Calculations on triclinic W2ZnSrNa8N8 [P1] with HSE06 hybrid DFT yield a calculated smallest direct band-gap energy Eg,dir of 2.70 eV, a calculated band gap including spin-orbit coupling of 2.62 eV, a crystal density of 4.39 g/cm³ and a decomposition energy (negative if stable) of 133 meV per atom.
Calculations on tetragonal CdCN2 [I-42d] with HSE06 hybrid DFT yield a calculated smallest direct band-gap energy Eg,dir of 4.11 eV and a calculated band gap including spin-orbit coupling of 3.78 eV.
With r2SCAN meta-GGA, we obtain for a (001) slab of orthorhombic IrRhRuMgGeSi [Pnma] an E_surf of 0.86 J/m^2.
With SCAN, we obtain for rhombohedral Mn3SbON3 [R3m] a mean atomic volume of 13.2 Å³/atom.
With r2SCAN meta-GGA, we obtain for orthorhombic PbO [Ibam] a calculated smallest direct band-gap energy Eg,dir of 2.62 eV. Experiment gives PbO (P4/nmm) a smallest direct gap of 2.84 eV (300 K, optical absorption).
With RPBE, we obtain for a (110) slab of Heusler AlTaRu2 [Fm-3m] (slab: large) a RPBE ΔE_ads(*C) of 1.60 eV, a RPBE ΔE_ads(*O) of -1.04 eV and a ΔE_C* − ΔE_O* (RPBE) of 2.65 eV.
Calculations on tetragonal BaB2S [P4/nmm] with r2SCAN+rVV10 yield a modulus of elasticity in shear of 39 GPa and an elastic modulus (E) of 99 GPa.
Calculations on monoclinic TiCu2O3 [Cm] with HSE06 hybrid DFT yield a calculated smallest direct band-gap energy Eg,dir of 2.54 eV.